According to PBE, aluminum antimonide (lattice parameters set to GaSb values) has a Poisson's ratio ν_H in the Hill approximation of 0.259, a polycrystalline longitudinal sound velocity of 4.654 km s⁻¹, a transverse sound velocity v_t of the polycrystalline aggregate of 2.655 km s⁻¹ and an elastic-constant Debye temperature T_D of 282.7 K. Experimentally, unstrained AlSb (F-43m) has a Poisson's ratio of 0.268 (isotropic average of measured elastic constants), a longitudinal speed of sound of 4.85 km/s (298 K) and a transverse speed of sound of 2.84 km/s. Experimentally, unstrained AlSb (zincblende, F-43m) has a Debye temperature of 292 K (300 K).
At the r²SCAN level, gamma′-TiNi₃ shows a Poisson's ratio ν_H in the Hill approximation of 0.283, a polycrystalline longitudinal sound velocity of 6.675 km s⁻¹, a transverse sound velocity v_t of the polycrystalline aggregate of 3.674 km s⁻¹ and an elastic-constant Debye temperature T_D of 541.4 K.
According to PBEsol, MgTe in Fm-3m has a Poisson's ratio ν_H in the Hill approximation of 0.229, a polycrystalline longitudinal sound velocity of 4.391 km s⁻¹, a transverse sound velocity v_t of the polycrystalline aggregate of 2.603 km s⁻¹ and an elastic-constant Debye temperature T_D of 290.7 K.
At the PBE level, sodium hexafluoroarsenate in Fm-3m shows a Poisson's ratio ν_H in the Hill approximation of 0.358, a polycrystalline longitudinal sound velocity of 3.654 km s⁻¹, a transverse sound velocity v_t of the polycrystalline aggregate of 1.720 km s⁻¹ and an elastic-constant Debye temperature T_D of 223.2 K.